We ran PBEsol on Cd2TiO4 in Pbam and found that its harmonic average of the effective mass of holes over crystal directions is 1.145 m0. We ran PBE on Sn3SiO8 in Cmmm (+1% biaxial strain in the (100) plane) and found that its harmonic average of the effective mass of holes over crystal directions is 1.604 m0, its E$_{strained}$ − E$_{unstrained}$ is 3.180 meV/atom and its avg. in-plane stress (+ = tension) is 4.667 GPa. We ran GLLB-SC on Ge3Si3N8 in Pm and found that its harmonic average of the effective mass of holes over crystal directions is 1.409 m0. When tetragonal zirconium oxysulfide (biaxially strained by -2.4% in the (110) plane) is calculated with LDA, the harmonic average of the effective mass of holes over crystal directions is 0.484 m0. When CdPb$_{3}$SSe$_{3}$ in R3m is calculated with mBJ, the harmonic average of the effective mass of holes over crystal directions is 0.287 m0. When LiCuIn2Se4 in I-4 (-1.5% biaxial strain in the (001) plane, other dimensions held) is calculated with MS2, the harmonic average of the effective mass of holes over crystal directions is 0.319 m0. We ran PBE on O$_{9}$Pb$_{2}$SnZr$_{3}$ in P$\bar{3}$m1 (lattice parameters set to Pb$_{2}$SnTi$_{3}$O$_{9}$ values) and found that its harmonic average of the effective mass of holes over crystal directions is 0.375 m0. When CdSeTeZn in P3m1 (under biaxial strain of +2.25% in the (11$\bar{2}$0) plane, other dimensions fixed) is calculated with PBE, the harmonic average of the effective mass of holes over crystal directions is 0.154 m0, the E$_{strained}$ − E$_{unstrained}$ is 8.738 meV/atom and the avg. in-plane stress (+ = tension) is 2.117 GPa. We ran PBEsol on In$_{5}$N$_{8}$Sc$_{3}$ in P$\bar{4}$ (remark: doubtful) and found that its harmonic average of the effective mass of holes over crystal directions is 2.671 m0. When Mo$_{4}$S$_{7}$Se in P3m1 (under biaxial strain of -1.5% in the (0001) plane, other dimensions fixed) is calculated with PBE+D3(BJ), the harmonic average of the effective mass of holes over crystal directions is 1.079 m0, the E$_{strained}$ − E$_{unstrained}$ is 7.520 meV/atom and the avg. in-plane stress (+ = tension) is -4.430 GPa. When berlinite (AlPO4) in P3221 is calculated with rSCAN (remark: doubtful), the harmonic average of the effective mass of holes over crystal directions is 3.821 m0. We ran PBEsol on Be$_{2}$ClN$_{2}$Y in P$\bar{6}$m2 (remark: doubtful) and found that its harmonic average of the effective mass of holes over crystal directions is 1.184 m0. We ran PBE+U on K2LiSb in Cmcm and found that its harmonic average of the effective mass of holes over crystal directions is 1.515 m0, its VRH shear modulus G is 8.21 GPa, its Young's modulus (Voigt–Reuss–Hill average) is 20.69 GPa, its Voigt-Reuss-Hill Poisson ratio ν$_{VRH}$ is 0.261 and its polycrystalline longitudinal elastic wave velocity v$_{l}$ is 3.273 km s⁻¹. When MoSe$_{2}$Te$_{2}$W in P$\bar{6}$m2 is calculated with rev-vdW-DF2 (remark: doubtful), the harmonic average of the effective mass of holes over crystal directions is 0.896 m0. We ran GFN1-xTB (tight binding) on GeN$_{8}$Si$_{5}$ in Pm ([010], [001] shear strain component = +4.5%) and found that its harmonic average of the effective mass of holes over crystal directions is 1.844 m0, its E$_{strained}$ − E$_{unstrained}$ is 4.649 meV/atom and its shear stress component is 2.864 GPa. Experimentally, unstrained ZnS (P63mc) has a hole mass of 1.4 m_e (along c, top). When wurtzite ZnS in P63mc (+3% uniaxial strain along [1-100], other dimensions held) is calculated with PBE, the harmonic average of the effective mass of holes over crystal directions is 0.455 m0, the E$_{strained}$ − E$_{unstrained}$ is 5.771 meV/atom and the axial stress under uniaxial loading (tensile positive) is 3.266 GPa. When Cl$_{4}$MgZn in C2/m (under biaxial strain of +3.6% in the (100) plane, other dimensions fixed) is calculated with PBE+D3(BJ) (remark: doubtful), the harmonic average of the effective mass of holes over crystal directions is 1.367 m0. When AlGaInP$_{3}$ in Cm is calculated with r²SCAN, the harmonic average of the effective mass of holes over crystal directions is 0.267 m0. We ran PBEsol on AlInN$_{6}$Sc$_{2}$Y$_{2}$ in P2/m (biaxially strained by -4.5% in the (001) plane) (remark: doubtful: the gap is so narrow that the bands may be inverted) and found that its harmonic average of the effective mass of holes over crystal directions is 0.450 m0. When SrSc2TiO6 in R3 is calculated with LDA (remark: doubtful), the harmonic average of the effective mass of holes over crystal directions is 2.250 m0. When α-sodium metaaluminate in R$\bar{3}$m is calculated with PBE+D3(BJ) (remark: doubtful), the harmonic average of the effective mass of holes over crystal directions is 2.343 m0. We ran PBEsol on cubic SrHfO3 in Pm-3m (at 4 GPa) (remark: doubtful) and found that its harmonic average of the effective mass of holes over crystal directions is 1.218 m0. When Ga7PAs6 in R3m is calculated with PBE (remark: doubtful: the gap is so narrow that the bands may be inverted), the harmonic average of the effective mass of holes over crystal directions is 0.056 m0. When Mg$_{2}$N$_{4}$SiSn in C2 (external pressure of 8 GPa) is calculated with PBE (remark: doubtful), the harmonic average of the effective mass of holes over crystal directions is 3.889 m0. When GaN$_{4}$Sc$_{3}$ in R$\bar{3}$m is calculated with PBE, the harmonic average of the effective mass of holes over crystal directions is 0.665 m0, the VRH shear modulus G is 112.7 GPa, the Young's modulus (Voigt–Reuss–Hill average) is 284.5 GPa, the stiffness matrix element C11 is 393.1 GPa and the stiffness matrix element C12 is 119.9 GPa. When Al$_{3}$Ga$_{5}$Se$_{8}$ in P3m1 (biaxially strained by +2% in the (0001) plane) is calculated with PBE+D3, the harmonic average of the effective mass of holes over crystal directions is 0.234 m0. When SnSi7C8 in Cm (-4.5% uniaxial strain along [001], other dimensions held) is calculated with GFN1-xTB (tight binding), the harmonic average of the effective mass of holes over crystal directions is 1.268 m0. When CaO$_{6}$PbTiZr in F$\bar{4}$3m is calculated with PW91 (remark: doubtful), the harmonic average of the effective mass of holes over crystal directions is 1.779 m0. When tetragonal thallium indium ditelluride in I4/mcm ([100], [001] shear strain component = +4.5%) is calculated with PBEsol, the harmonic average of the effective mass of holes over crystal directions is 0.419 m0. When Y2In3BN6 in Cm (on the lattice of Sc2In3BN6) is calculated with PBE, the harmonic average of the effective mass of holes over crystal directions is 1.292 m0. We ran PBE on InGa2P3 in Cm and found that its harmonic average of the effective mass of holes over crystal directions is 0.252 m0. We ran r²SCAN on In$_{2}$SeTe in Cm and found that its harmonic average of the effective mass of holes over crystal directions is 0.176 m0.